DFT results

According to rev-vdW-DF2, ordered WS$_{0.75}$Se$_{1.25}$ (P3m1, trigonal) (-1% (0001) biaxial strain) has a volume of 19.3 Å³ per atom.
At the DFT (PBE) level, ordered Na$_{0.5}$Li$_{0.5}$Ta$_{0.5}$Nb$_{0.5}$O$_3$ (C2, monoclinic) (+1% (100) biaxial strain) shows a hole mass (harmonic mean over directions) of 2.181 m_e, an energy relative to the unstrained cell of 0.918 meV/atom and a mean in-plane stress, positive in tension of 1.401 GPa.
At the HSE06@PBE level, ordered In$_{0.5}$Ga$_{0.5}$AlO$_3$ (Cm, monoclinic) (+0.5% (001) biaxial strain) shows a calculated smallest direct gap of 4.447 eV.
According to DFT (PBEsol), GeSi$_2$O$_6$ (C222, orthorhombic) has a volume of 14.7 Å³ per atom.
Experiment gives unstrained FeCo (wairauite, Pm-3m) a density of 8.2 g/cm³. At the DFT (PBE) level, B2 FeCo (+2.4% axial strain in the [001] direction) shows a density of 8.176 g/cm³, a mean distance to the nearest neighbour of 2.475 Å, a shortest distance from Fe to its first shell of neighbours of 2.475 Å, a longest distance from Fe to its first shell of neighbours of 2.475 Å and a mean transverse strain of -0.842 %.
At the DFT (PBEsol) level, NbCrS$_2$O$_{10}$ (P4, tetragonal) (+3% axial strain in the [100] direction) (remark: doubtful) shows a density of states within about 0.4 eV of the Fermi level of 0.265 states/eV per atom and a spin polarisation near the Fermi level of 50.23 %.
At the DFT (PBEsol) level, Ru2IrNiAl4 (R-3m) shows a formation energy of -0.76 eV per atom.
In experiments on AlAs (F-43m), the volume is 22.67 Å³/atom (diffraction). According to GFN1-xTB (tight binding), AlAs has a volume of 21.7 Å³ per atom.